[HSEsol] CuSe3Br in No. 53: cell volume per atom = 24.8 A^3/atom; vs expt.: volume 24.80 Å³/atom (diffraction)
[DFT-r2SCAN] AgSO4 (silver(II) sulphate) in No. 2: cell volume per atom = 13.7 A^3/atom
[r²SCAN+D4] CdXe2Br2 in No. 164: cell volume per atom = 39.7 A^3/atom
[DFT-PBE] YPt2Al in No. 166: cell volume per atom = 18.1 A^3/atom
[DFT-r2SCAN] Co2Pt2Zn in No. 139: cell volume per atom = 13.2 A^3/atom
[r²SCAN+rVV10] HS2O3Cl3 in No. 1: cell volume per atom = 19.1 A^3/atom
[DFT-PBEsol] UAsN in No. 129: cell volume per atom = 17.3 A^3/atom
[DFT-r2SCAN] La4In2O9 in No. 12: cell volume per atom = 15.4 A^3/atom
[HSE06+D3] Tl5Lu3Y2O10 in C2/m: cell volume per atom = 16.3 A^3/atom
[r²SCAN+U+rVV10] MnNbBr6 in No. 149: cell volume per atom = 29.1 A^3/atom
[r²SCAN+rVV10] CdGeN2 (cadmium germanium nitride) in No. 122: cell volume per atom = 12.9 A^3/atom
[DFT-r2SCAN] CsCuF3 in No. 15: cell volume per atom = 18.1 A^3/atom